How well do first-principles methods describe Tl2P2S6 (Immm)?

Volume. Measurements give 24.65 Å³/atom (diffraction). Calculations give 27.6 Å³/atom with DFT-PBE, 25.46 Å³/atom with r2SCAN+SOC, 24.24 Å³/atom with optB86b-vdW, 23.75 Å³/atom with PET-OMAD-S (machine-learned potential), 23.98 Å³/atom with vdW-DF3-opt2, 26.95 Å³/atom with DFT-HSE06, 23.59 Å³/atom with DFT-PBEsol, 25.57 Å³/atom with DFT-r2SCAN, 24.23 Å³/atom with r2SCAN+rVV10, 25.68 Å³/atom with r2SCANh, 27.81 Å³/atom with PET-OMat-S (machine-learned potential), 21.91 Å³/atom with DFT (LDA) and 25.36 Å³/atom with rSCAN.